Calculated properties

(0001)-oriented β-Ge₃N₄ surface (P6₃/m), 7.7 Å thick layer by GGA-PBEsol → electron affinity 5.24 eV
layered alpha-LiAlO₂, neutral vacancy on the Li sublattice, calculated in a cell of 52 atoms by GGA-PBEsol (remark: doubtful: the moment doesn't fit the electron count, so bands are partly filled on this k-mesh) → net spin moment of the cell 0.545 μB, largest spin moment on one atom 0.027 μB
orthorhombic GeS (Pnma), two-dimensional (2D) nanosheet, 3 layers thick by DFT-LDA → cleavage energy 0.54 J/m2
(311)-oriented W surface, 3.8 Å thick layer by GGA-PBE → density of states within about 0.2 eV of the Fermi level 0.904 states/eV per atom
MoCSi (I4mm), As-on-C substitution, substituted fraction x = 1/9 by r2SCAN+SOC (remark: doubtful: it includes the strain energy of another functional's geometry) → substitution energy -1.93 eV
gallium aluminum arsenide Ga₃AlAs₄ (P3m1), (112̄0) face, 6.0 Å thick layer by DFT-LDA → electron affinity 4.60 eV
(112̄0)-oriented Ge₃Si surface (R3m), 12.0-Å-thick slab passivated with hydrogen by GGA-PBE → ionization potential 4.41 eV
lithium silver copper antimonide Li₄AgCuSb₂ (R3m) by vdW-DF-C09 → hole mass (harmonic mean over directions) 0.102 m_e
InBNAs (R3m) by GGA-PBEsol → volume 14.8 Å³/atom
TaRu₃ intermetallic (Pm3̄m), neutral Ta-on-Ru antisite defect, calculated in a cell of 32 atoms by GGA-PBE → mean outward shift of the defect site's first shell of neighbours 0.048 Å, largest shift of a host atom 0.147 Å
RuAl₂ intermetallic (I4/mmm), (110) face, 17.8 Å thick layer by HSE06 hybrid DFT → calculated band gap 0.00 eV [experiment: bulk RuAl2 (Fddd): band gap 0.3 eV (polycrystal, 95% dense, Arrhenius fit of resistivity above 500 K)]
MnP-type PdSi (Pnma), (100) surface, 8.3 Å film by GGA-PBEsol → surface energy 1.82 J/m2
(100)-oriented anti-K2NiF4-type Ca₄P₂O surface, 11.3 Å thick layer by PBE+D3(BJ) → ionization potential 2.85 eV
tantalum oxide Ta₂O₅ (Cmmm), (010) face, 19.7 Å thick layer by HSE06@PBE → ionization potential 6.84 eV
Ga2Al3P2As3 (Cm), Si substituting for Al (site 3 of 3), 11.1% Si by GGA-PBEsol → lattice constant a 13.07 Å, lattice constant b 3.943 Å, lattice constant c 9.645 Å, mean distance from the doped site to its 4 nearest neighbours 2.359 Å, change in volume per atom -0.815 %
tungsten molybdenum oxide WMoO₆ (Pmn2₁), two-dimensional (2D) nanosheet, 2 layers thick by r2SCAN+rVV10 → ionization potential 8.51 eV
Ti2SSe3 (P3m1), Te substituting for Se (site 2 of 3), 1 in 12 by PBE+D3(BJ) → substitution energy 0.67 eV
Ca₂Au₂Pb intermetallic (P4/mbm), (100) face, 11.7 Å thick layer by DFT-LDA → work function 3.17 eV
AuAlSn₂ intermetallic (P3̄m1), (112̄0) face, 9.0 Å thick layer by GGA-PBEsol → surface energy 0.62 J/m2
lead sulfide PbS₂ (I4/mcm), neutral vacancy on the S sublattice, S-rich case, periodic cell with 24 atoms by DFT-LDA (remark: doubtful: it includes the strain energy of another functional's geometry) → formation energy 0.85 eV
aluminum indium gallium antimonide AlInGa₂Sb₄ (Cm) by PBE+D3(BJ) → calculated band gap 0.00 eV
epsilon-MoO₃, two-dimensional (2D) nanosheet, 1-layer slab by HSE06@PBE → calculated band gap 3.24 eV [experiment: bulk MoO3 (α, orthorhombic): band gap 3.0 eV (bulk, approximate value)]
(101̄1)-oriented B₆P surface (R3̄m), 9.5 Å thick layer by r2SCAN meta-GGA → work function 5.91 eV
Ti₂CSn MAX phase, Sb-on-Sn substitution, +1.6% biaxial strain in the (0001) plane (indexed on the ordered cell), 1 in 8 by optB86b-vdW → density of states within about 0.4 eV of the Fermi level 0.517 states/eV per atom